TaWB4 (tantalum tungsten boride) (space group P-6m2)
functional: PET-OMat-S (machine-learned potential)
bulk modulus B: 295 GPa

W2VN3 (tungsten vanadium nitride) (space group Pmn21)
functional: PET-OMat-S (machine-learned potential)
bulk modulus B: 356 GPa

bcc iron
functional: DFT (LDA)
bulk modulus B: 252 GPa
experiment: bulk modulus 168.3 GPa (isothermal)

AlSb (space group F-43m)
functional: TPSS
bulk modulus B: 52 GPa
experiment: bulk modulus 58.1 GPa

LiNa2ClBr2 (space group P3m1)
functional: PET-MAD-S 1.6 (machine-learned potential)
bulk modulus B: 25 GPa

SnSiO4 (space group C2221)
functional: SevenNet-l3i5 (machine-learned potential)
bulk modulus B: 8 GPa

antiperovskite CdCNi3
functional: MACE-MPA-0 (machine-learned potential)
bulk modulus B: 174 GPa

La3FeAl2O9 (lanthanum iron aluminum oxide) (space group P4/mmm)
functional: CHGNet 0.3.0 (machine-learned potential)
bulk modulus B: 178 GPa

TaW5N6 (tantalum tungsten nitride) (space group Cm)
functional: PET-OMat-S (machine-learned potential)
bulk modulus B: 357 GPa

CdZn2Te3 (cadmium zinc telluride) (space group P3m1)
functional: PET-OMAD-S (machine-learned potential)
bulk modulus B: 45 GPa

RuFe (space group R-3m)
functional: SevenNet-0 (machine-learned potential)
remark: not the ground state
bulk modulus B: 326 GPa

fluorite-type cobalt disilicide (space group Fm-3m)
functional: DFT (PBEsol)
bulk modulus B: 195 GPa
experiment: CoSi2 (Fm-3m): bulk modulus 158 GPa (298 K, 660 Å film on Si(100), from fitted C11 and C12, Brillouin scattering)

BaLaCu2O6 (barium lanthanum copper oxide) (space group P4/mmm)
functional: SevenNet-0 (machine-learned potential)
bulk modulus B: 141 GPa

wurtzite AlAs (space group P63mc)
functional: r2SCAN+D3(BJ)
bulk modulus B: 79 GPa
experiment: AlAs (zincblende, F-43m): bulk modulus 77 GPa

Sn3CGe2 (space group Cm)
functional: PET-MAD-S 1.6 (machine-learned potential)
bulk modulus B: 65 GPa

wurtzite SiGe (space group P63mc)
functional: DFT (PBE)
bulk modulus B: 74 GPa

Ga4AlAs5 (gallium aluminum arsenide) (space group Imm2)
functional: SevenNet-0 (machine-learned potential)
bulk modulus B: 60 GPa

wurtzite boron phosphide (space group P63mc)
functional: DFT (PBE)
bulk modulus B: 162 GPa
experiment: BP (F-43m): bulk modulus 173 GPa

Sc3GaC (scandium gallium carbide) (space group Pm-3m)
functional: DFT (PBEsol)
bulk modulus B: 108 GPa

WC-type niobium nitride
functional: DFT (r2SCAN)
bulk modulus B: 332 GPa
experiment: NbN (hexagonal epsilon-NbN, P63/mmc): bulk modulus 360 GPa (powder, synchrotron XRD in diamond-anvil cell)

Ba2LaTaO6 (space group C2/m)
functional: DFT (PBEsol)
bulk modulus B: 132 GPa

2H-tungsten diselenide (space group P63/mmc)
functional: GFN1-xTB (tight binding)
bulk modulus B: 55 GPa
experiment: bulk modulus 72 GPa

HgMgTe2 (mercury magnesium telluride) (space group P63mc)
functional: DFT (PBE)
bulk modulus B: 34 GPa

PbSnBr6 (lead tin bromide) (space group R3)
functional: PET-OMat-S+D3(BJ) (machine-learned potential)
bulk modulus B: 12 GPa